DFT results

cubic LaAlO₃ (space group #221), under biaxial strain of -0.75% in the (001) plane by PBE → calculated lowest direct bandgap 3.548 eV; vs expt.: unstrained LaAlO3 (R-3c): band gap = 5.6 eV (single crystal, optical measurement)
cubic BP, under biaxial strain of +1.5% in the (001) plane by GFN1-xTB (tight binding) → mean atomic volume 12.2 Å³/atom; vs expt.: unstrained BP (F-43m): volume = 11.68 Å³/atom (diffraction)
MoN (space group #189) by MACE-MPA-0 (machine-learned potential) → mean atomic volume 10.9 Å³/atom; vs expt.: MoN (P63mc): volume = 10.01 Å³/atom (diffraction)
Li₂AuSn (space group #216), 3 GPa by PBEsol+D3(BJ) → mean atomic volume 15.3 Å³/atom; vs expt.: Li2AuSn (F-43m) at ambient pressure: volume = 16.68 Å³/atom (diffraction)
GeWO₅ (space group #38) by PBEsol → a 3.694 angstrom, b-axis length 3.730 angstrom, c 12.58 angstrom, volumetric mass density 6.445 g/cc, average nearest-neighbor distance 1.857 angstrom
SnWO₅ (space group #6), +2.25% biaxial (010) strain at constant perpendicular cell length by PBE → strain energy 11.12 meV atom⁻¹, mean in-plane normal stress in the tension-positive convention 5.419 GPa
ErAuH₂F₂ (space group #160) by PBE+D3(BJ) → magnetization M 0.47 μB per atom
PtCuAl₃ (space group #156) by EAM (force field) (remark: doubtful: it relaxed to a cell whose proportions differ from the given one's by over 8%) → mean atomic volume 15.8 Å³/atom
Ga₃AsSb₂ (space group #156) by PET-OMAD-S (machine-learned potential) → second-order elastic constant C44 24.56 GPa, ν (Hill average) 0.263, estimated Vickers hardness (empirical correlation) 4.435 GPa, longitudinal acoustic velocity (polycrystalline average) 4.072 km/s, isotropic aggregate VS 2.311 km/s, elastic-constant Debye temperature TD 256.4 K
SrAgAs (space group #194), -2.4% axial strain in the [11̄00] direction by LDA → strain energy 5.248 meV atom⁻¹, σ (uniaxial, tension positive) -3.001 GPa
B6N5Sb (space group R32) by HSE06@PBE → calculated bandgap energy 1.45 eV
ordered YAl₀.₅In₀.₅N₂ (space group #160) by PBEsol → bulk modulus B 183 GPa